{"compound": "TiSiN2O", "space_group": "Cc, No. 9", "method": "SCAN0", "calculated electronic band gap [eV]": 4.75}
{"compound": "GaB3As3Sb", "space_group": "Cm, No. 8", "method": "PET-OMat-S (machine-learned potential)", "VRH shear modulus G [GPa]": 61.37, "Young's modulus (Voigt–Reuss–Hill average) [GPa]": 150.4, "Hill-averaged Poisson ratio": 0.225, "Vickers hardness H_V from an empirical formula [GPa]": 9.266, "longitudinal wave velocity of the polycrystalline aggregate [km s⁻¹]": 5.669, "aggregate shear-wave velocity V_S [km s⁻¹]": 3.376}
{"compound": "Mo3TaW2", "space_group": "P4mm, No. 99", "method": "HSE06", "volume [Å³ per atom]": 15.9}
{"compound": "PbIn2CaBr6", "space_group": "R3, No. 146", "system": "uniaxial strain ∥ [0001]: -1.5%", "method": "r2SCAN", "average lateral strain [%]": 0.458}
{"compound": "half-Heusler RhHfAs", "method": "HSE06", "volume [Å³ per atom]": 18.3}
{"compound": "Al3As2Sb", "space_group": "P3m1", "system": "-1% biaxial strain in the (0001) plane", "method": "PBEsol+D3", "volume [Å³ per atom]": 24.6}
{"compound": "PdKCsO2", "space_group": "C2/m, No. 12", "method": "MACE-MPA-0 (machine-learned potential)", "ΔE_f [eV atom⁻¹]": -1.05}
{"compound": "PtTeCl2", "space_group": "P21/m, No. 11", "method": "SCAN+rVV10", "hole effective mass (harmonic mean over directions) [mₑ]": 0.993}
{"compound": "AlInP2", "space_group": "P-4m2, No. 115", "system": "-3% isotropic strain within the (100) plane", "method": "r2SCAN", "volume [Å³ per atom]": 22.1}
{"compound": "lead diselenide", "space_group": "Pa-3, No. 205", "system": "+1.2% isotropic strain within the (111) plane", "method": "LDA", "volume [Å³ per atom]": 29.1}
{"compound": "4Hb-tantalum disulfide", "system": "-1.5% isotropic strain within the (11-20) plane", "method": "rVV10", "remark": "without LO-TO splitting", "maximum zone-center phonon frequency (no LO-TO splitting) [cm^-1]": 382, "experimental value": "unstrained TaS2 (2H, P63/mmc): highest zone-centre phonon 404 cm⁻¹ (single crystal, 300 K, Raman spectroscopy)"}
{"compound": "SnNi2Rh", "space_group": "P4/mmm, No. 123", "method": "MACE-MPA-0 (machine-learned potential)", "ΔE_f [eV atom⁻¹]": -0.23}
{"compound": "phosphonium bromide", "space_group": "P4/nmm, No. 129", "system": "+1.5% shear deformation between [100] and [001]", "method": "HSE06+D3", "calculated electronic band gap [eV]": 5.30}
{"compound": "Zn3Be2Se3Te2", "space_group": "R3m, No. 160", "method": "HSE06", "ΔE_f [eV atom⁻¹]": -0.70}
{"compound": "TiGe", "space_group": "P213, No. 198", "method": "HISS", "density of electronic states g(E) within roughly 0.2 eV on either side of the Fermi level [states/eV per atom]": 0.637}
{"compound": "PbSi4C", "space_group": "Imm2", "method": "PET-OMat-S (machine-learned potential)", "volume [Å³ per atom]": 19.6}
{"compound": "In2SnS5", "space_group": "P1", "method": "HSE06", "ΔE_f [eV atom⁻¹]": -0.49}
{"compound": "SnCaAs2O8", "space_group": "C2/m, No. 12", "method": "PBEsol", "bulk elastic modulus [GPa]": 59}
{"compound": "Al2Ga2In3P7", "space_group": "I-4m2, No. 119", "method": "GFN1-xTB (tight binding)", "elastic stiffness coefficient c44 [GPa]": 39.93, "Hill-averaged Poisson ratio": 0.306, "Vickers hardness H_V from an empirical formula [GPa]": 4.792, "longitudinal wave velocity of the polycrystalline aggregate [km s⁻¹]": 5.474, "aggregate shear-wave velocity V_S [km s⁻¹]": 2.892, "θ_D from the mean sound velocity [K]": 335.6}
{"compound": "RuPSe", "space_group": "P21/c", "system": "+0.75% biaxial strain in the (001) plane", "method": "HSE06", "volume [Å³ per atom]": 16.2}
{"compound": "TaTi2LaO8", "space_group": "I-4m2, No. 119", "method": "DD-r2SCANH", "calculated minimum direct band gap [eV]": 4.861}
{"compound": "GaAl3P3Sb", "space_group": "Amm2", "method": "BEEF-vdW", "remark": "without LO-TO splitting", "maximum zone-center phonon frequency (no LO-TO splitting) [cm^-1]": 403}
{"compound": "CdSnSiO5", "space_group": "C2/c", "method": "HSE06", "calculated minimum direct band gap [eV]": 4.250}
{"compound": "Cu2V", "space_group": "Cmcm, No. 63", "method": "r2SCAN", "volume [Å³ per atom]": 12.1}